| crystal | symmetry | system | theory | remark | result | experiment |
|---|---|---|---|---|---|---|
| Ti2Fe | I4/mcm | - | DFT (PBEsol) | - | formation energy -0.22 eV/atom | - |
| LiHg | Pm-3m | lattice fixed to that of LiPb | PBE+D3 | without LO-TO splitting | highest-frequency Γ mode without LO–TO splitting 145 cm⁻¹ | - |
| Ta2Nb3 | R-3m | on the lattice of Ta2Mo3 | DFT (PBEsol) | - | average nearest-neighbor distance ⟨d_NN⟩ 2.730 angstrom; mean distance between the niobium site and the 8 closest atoms 2.748 angstrom | - |
| Cd3HgTe4 | P-43m | - | Stillinger-Weber (force field) | - | mean atomic volume 33.9 Å^3/atom | - |
| BaSr | P4/mmm | - | DFT (PBEsol) | - | near-Fermi-level density of states (DOS, window half-width ≈ 0.4 eV) 1.560 states/eV per atom; ΔE_mix vs. Fm-3m Sr and Fm-3m Ba 7.973 meV/atom | - |
| AlSb | F-43m | at 1 GPa | PET-OMAD-S (machine-learned potential) | - | mean atomic volume 28.6 Å^3/atom | AlSb (F-43m) at ambient pressure: volume = 28.86 Å³/atom (diffraction) |
| Na2HI | P4/mmm | - | DFT (PBE) | - | directional harmonic mean hole mass ⟨1/m_h*⟩⁻¹ 1.317 m₀ | - |
| Mg2GeO4 | Fd-3m | +1.5% biaxial strain parallel to (001) | DFT (PBEsol) | - | total energy per atom referenced to zero strain 3.789 meV/atom; mean biaxial stress (tension positive) 4.208 GPa | - |